Simulation summary

We ran r2SCAN on tetragonal GaZn₂SrSi (#107) (+0.8% axial strain in the [100] direction) and found that its volume is 19.5 Å³ per atom.

When tetragonal GaHf₂Sb₃ (#115) is calculated with HSE06, the volume is 22.0 Å³ per atom.

We ran MACE-MPA-0 (machine-learned potential) on hexagonal CuNi₂Ru (#187) (-0.75% axial strain in the [11̄00] direction) and found that its volume is 12.0 Å³ per atom.

When monoclinic Hg₂Mg₂Te₃Se (#8) is calculated with r2SCANh, the computed band gap is 1.39 eV.

When trigonal TiSiC₂ (#156) (at a pressure of 12 GPa) is calculated with HSE06, the computed smallest direct gap is 1.643 eV.

When orthorhombic ordered Sn₀.₂₅Si₀.₇₅O₂ (#47) is calculated with rigid-ion Morse (force field), the volume is 9.2 Å³ per atom.

When orthorhombic PtAsO₂F₆ (#65) is calculated with rVV10, the density of states within about 0.2 eV of the Fermi level is 0.544 states/eV per atom, the spin polarisation near the Fermi level is -79.19 % and the largest spin moment on one atom is 0.343 μB.

When tetragonal V₂Ti₂GeSi (#99) is calculated with HISS, the computed band gap is 0.00 eV.

When chalcopyrite GaLiTe₂ is calculated with PET-OMAD-S (machine-learned potential), the volume is 29.3 Å³ per atom.

When Mn3RuSn8 (P422) is calculated with r2SCAN, the density of states within about 0.4 eV of the Fermi level is 0.482 states/eV per atom, the spin polarisation near the Fermi level is -11.90 %, the highest zone-centre vibration of the computed cell is 219.2 cm⁻¹, the largest spin moment on one atom is 3.751 μB and the energy of mixing from MnSn2 and RuSn2 in the I4/mcm structure is -37.23 meV/atom.

When monoclinic SnCdAg₂STe₃ (#8) (-1% axial strain in the [010] direction) is calculated with GW (G₀W₀@r2SCAN), the computed band gap is 0.52 eV.

We ran r2SCAN on orthorhombic Pt₃Mo (#59) (under biaxial strain of +1.6% in the (100) plane, other dimensions fixed) (remark: without LO-TO splitting) and found that its highest zone-center phonon frequency is 183 cm⁻¹.

We ran HSE06 on orthorhombic WMoSc₄N₈ (#22) and found that its formation energy is -1.17 eV per atom.

When cubic Pb (#229) is calculated with r2SCAN, the computed band gap is 0.00 eV. In experiments on Pb (Fm-3m), the band gap is 0 eV (a metal, no gap).

We ran LDA on hexagonal Ga₃Ni₂Sr (#191) and found that its density of states within about 0.2 eV of the Fermi level is 0.705 states/eV per atom.

We ran HSE06 on monoclinic AlNaSe₂ (#15) (+1.6% (001) biaxial strain) and found that its longest distance from Al to its first shell of neighbours is 2.400 Å.

When orthorhombic LuCaNO (#51) is calculated with r2SCAN (remark: without LO-TO splitting), the highest zone-center phonon frequency is 557 cm⁻¹.

We ran HSE06 on orthorhombic Ti₃TaSi₂Ge₂ (#47) and found that its computed band gap is 0.00 eV.

When Nb4TiCN4 (P-6m2) is calculated with PBEsol, the resistivity at 300 K is 23.6 μΩ cm.

We ran PET-MAD-S 1.6 (machine-learned potential) on chalcopyrite GaAlAs2 (I-42d) and found that its mean lattice thermal conductivity at 300 K is 37.34 W/(m K), its lattice thermal conductivity across the c axis at 300 K is 37.73 W/(m K), its lattice thermal conductivity along the c axis at 300 K is 36.58 W/(m K) and its mean lattice thermal conductivity at 300 K with a single isotope of each element is 37.87 W/(m K). In the lab, Al0.5Ga0.5As (alloy, F-43m) shows a thermal conductivity of 11 W/(m K) (alloy).

When 3R-CuScO₂ (-2.4% axial strain in the [11̄00] direction) is calculated with PBEsol, the energy relative to the unstrained cell is 4.108 meV/atom and the uniaxial stress, positive in tension is -4.363 GPa.

We ran HSE06 on rhombohedral Al₂In₃AsSb₄ (#160) (-1% (0001) biaxial strain) and found that its computed smallest direct gap is 0.340 eV.

We ran PET-MAD-S 1.6 (machine-learned potential) on trigonal Al₃InPAs₃ (#156) and found that its formation energy is -0.54 eV per atom.

When monoclinic ordered Ge₀.₅Si₀.₅O₂ (#9) is calculated with SevenNet-l3i5 (machine-learned potential), the formation energy is -2.19 eV per atom.